Computed values

formula & symmetry & system & theory & result & measured \\
\hline
LaOSn & P4/nmm & - & GGA-PBEsol & volume 23 Å^3/atom & - \\
HfTiN2 & P4/mmm & - & r²SCAN+rVV10 & shear modulus 185 GPa; Young modulus 457 GPa & - \\
Ni$_7$Ta$_3$(10$\bar{2}$) surface & P$\bar{1}$ & spin-restricted & r²SCAN & E$_{surf}$ 2.9 J/m^2 & - \\
Ag$_4$BaMg$_6$(11$\bar{2}$0) surface & P$\bar{6}$m2 & - & r²SCAN & vacuum work function 3.4 eV & - \\
Ni5Ir4 & I4/mmm & (101) surface & r²SCAN & E$_{surf}$ 2.6 J/m^2 & - \\
AlTaO4 & Cmmm & - & r²SCAN & shear modulus 134 GPa; Young modulus 338 GPa & - \\
Cu$_8$In$_7$S$_8$SbSe$_8$ & P1 & spin-restricted & r²SCANh & calculated E$_{gap}$ 1.1 eV & - \\
MnPt$_2$Sc & P4/mmm & - & r²SCAN & highest magnetic moment on any atom 4.02 μB; magnetization 0.00 T; magnitude of the spin polarization at the Fermi level 0.00 %; lowest energy among non-FM spin configurations, referenced to FM -91 meV per magnetic atom & - \\
Ba$_8$O$_{48}$Sr$_8$Ti$_{15}$Zr(110) surface & I4mm & - & r²SCAN & E$_{surf}$ 1.2 J/m^2 & - \\
ScTi & Pbcm & - & r²SCAN & calculated E$_{gap}$ 0.0 eV & - \\
CdPt$_5$Si & P4/mmm & - & r²SCAN & magnetic moment per atom 0.0 μB/atom & - \\
AgCl$_6$Cs$_2$Sb double perovskite & - & - & G0W0@r²SCAN, before the exciton & calculated QP gap E$_g$ (G₀W₀, no e–h interaction) 2.70 eV & - \\
BiGd$_{12}$O$_{28}$Ta$_3$ & C2/m & - & r²SCAN & ρ$_{calc}$ 8.46 g/cc; E$_{hull}$ (compound itself excluded from the hull) 19 meV per atom; cohesion energy 6.93 eV atom⁻¹ & - \\
Mn2VO5 & Pnma & - & r²SCAN+U & calculated E$_{gap}$ 0.5 eV & - \\
As$_3$Ge$_3$K & Pnma & - & r²SCAN+rVV10 & formation energy -0.2 eV atom⁻¹ & - \\
YScO3 & Pnma & - & r²SCAN & bulk modulus 178 GPa & - \\
Fe4Al3Si & C2/m & - & r²SCAN & volume 12 Å^3/atom & - \\
PdRuSc$_2$ & P4/mmm & - & r²SCAN & ρ$_{calc}$ 7.27 g/cc; E$_{hull}$ (compound itself excluded from the hull) -34 meV per atom; cohesion energy 5.45 eV atom⁻¹; density of states at the Fermi level 0.26 per eV per atom & - \\
CdK$_2$O$_4$Sn(100) surface & C2 & - & band alignment in G0W0 (on r²SCAN's bands) & ionization energy (G0W0) 7.80 eV; electron affinity χ of the lowest-energy surface from G_0W_0 3.91 eV & - \\
HgMg$_2$Se$_4$Zn & I$\bar{4}$2m & - & r²SCAN+rVV10 & E$_b$ (hydrogenic donor) 22.7 meV; effective Bohr radius of a hydrogenic donor 31.7 Å; static permittivity ε$_s$ in the screened Coulomb potential of a point charge 10.0 & - \\
Ba$_7$Cu$_{24}$O$_{32}$Sr & Fmmm & - & r²SCAN+U & bulk modulus 89 GPa & - \\
MgHgSi2P4 & I-4 & interstitial Na & r²SCAN, against HSE06's band edges & donor depth below E$_c$ 0.11 eV; E$_A$ − E$_V$ 2.09 eV; trap depth of the deepest defect level, relative to the nearest band edge 0.11 eV & - \\
Ni$_3$Sc$_2$Si & P6$_3$/mmc & - & r²SCAN & bulk modulus 156 GPa & - \\
In$_3$O$_5$Rb & Pnma & - & r²SCAN & calculated E$_{gap}$ 2.1 eV & - \\
AlAs$_3$Ga$_2$ & I$\bar{4}$m2 & - & r²SCAN+rVV10 & shear modulus 47 GPa; Young modulus 116 GPa & - \\
CHf$_2$N$_4$ & P$\bar{3}$m1 & - & r²SCAN & calculated E$_{gap}$ 2.8 eV & - \\
Cu$_2$O$_7$Sr$_2$TlY & P4/mmm & - & r²SCAN & volume 13 Å^3/atom & - \\
LiCu2O2 & Pnma & - & r²SCAN & highest magnetic moment on any atom 0.61 μB; magnetization 0.00 T; lowest energy among non-FM spin configurations, referenced to FM -6 meV per magnetic atom & ordered moment 0.85 μB (orthorhombic, for Cu, NMR and neutron diffraction) \\
Al$_4$LaMg & F$\bar{4}$3m & - & r²SCAN & magnetic moment per atom 0.0 μB/atom & - \\
GePb$_3$Te$_4$ & Pm$\bar{3}$m & - & r²SCAN+rVV10 & volume 32 Å^3/atom & - \\
Cu$_2$NaS$_2$(10$\bar{1}$1) surface & P$\bar{3}$m1 & - & r²SCAN & vacuum work function 4.8 eV & - \\
In$_2$Te$_6$Zn$_3$(20$\bar{1}$) surface & C2 & - & r²SCAN+rVV10 & E$_{surf}$ 0.4 J/m^2 & - \\